M'-TaYO4; DFT (PBE) (remark: doubtful: it includes the strain energy of another functional's geometry); heat of formation: -3.3 eV per atom; vs observed: formation enthalpy = -2067 kJ/mol, or -3.571 eV/atom (M' monoclinic, powder, 298 K, oxide melt solution calorimetry with literature oxide enthalpies)
ordered ZnS0.8Te0.2 (space group I-4m2); DFT (PBEsol); heat of formation: -0.7 eV per atom
Ti2LiO4 (space group Imm2); DFT (PBEsol); heat of formation: -2.9 eV per atom
Sn4Ni4AuAg (space group Pm); PW91 (remark: doubtful: it includes the strain energy of another functional's geometry); heat of formation: 0.0 eV per atom
ordered Ta0.5Nb0.5Sb (space group Imm2); DFT (PBE); heat of formation: -0.1 eV per atom
CrSBr (space group Pmmn); PET-OMat-S (machine-learned potential) (remark: doubtful: it includes the strain energy of another functional's geometry); heat of formation: -0.8 eV per atom
Zn4ZrP2As2 (space group P4/mmm); DFT (PBEsol); heat of formation: -0.3 eV per atom
Pb2SrCs3Cl9 (space group P-3m1); PET-OMAD-S (machine-learned potential); heat of formation: -1.8 eV per atom
ZrTiN (space group Pmn21); PET-OMat-S (machine-learned potential); heat of formation: -1.3 eV per atom
Zn3S2Se (space group Cm); DFT (PBEsol); heat of formation: -0.8 eV per atom
AuAg (space group P4/mmm); DFT (PBEsol); heat of formation: -0.1 eV per atom; vs observed: Ag0.5Au0.5 (alloy, Fm-3m): formation enthalpy = -0.95 kcal/mol (solid solution)
wurtzite InP (space group P63mc); DFT (PBE); heat of formation: -0.2 eV per atom; vs observed: InP (F-43m): formation enthalpy = -75 kJ/mol, or -0.39 eV/atom (298 K, thermochemical tables)
TiNbRh5Cu2Al5 (space group P4mm); optB88-vdW (remark: doubtful: it includes the strain energy of another functional's geometry); heat of formation: -0.7 eV per atom
LaYO3 (space group C2/m); SevenNet-0 (machine-learned potential); heat of formation: -3.5 eV per atom
NiCoAsSb (space group P3m1); SevenNet-l3i5 (machine-learned potential); heat of formation: -0.2 eV per atom
ZrHfCa2Te6 (space group P2_1/c); DFT (PBE); heat of formation: -1.1 eV per atom
ordered Al4.5In1.5S7 (space group Pm); PET-OMat-S (machine-learned potential); heat of formation: -0.8 eV per atom
Al2In6As5PSb2 (space group Imm2); DFT-LDA; heat of formation: -0.2 eV per atom
LaH3 (space group Fm-3m); DFT (PBE) (remark: doubtful: it includes the strain energy of another functional's geometry); heat of formation: -0.5 eV per atom
GeSiN2O (space group P21); DFT (PBEsol); heat of formation: -1.2 eV per atom
PdTaNbSe6 (space group Cm); rVV10; heat of formation: -0.6 eV per atom
SiGeO4 (space group I41md); DFT (PBE) (remark: doubtful: it includes the strain energy of another functional's geometry); heat of formation: -2.0 eV per atom
SrBa5KRb (space group Amm2); DFT (PBEsol); heat of formation: 0.1 eV per atom
In2Pd4CaSr3 (space group P1); SevenNet-0 (machine-learned potential); heat of formation: -0.7 eV per atom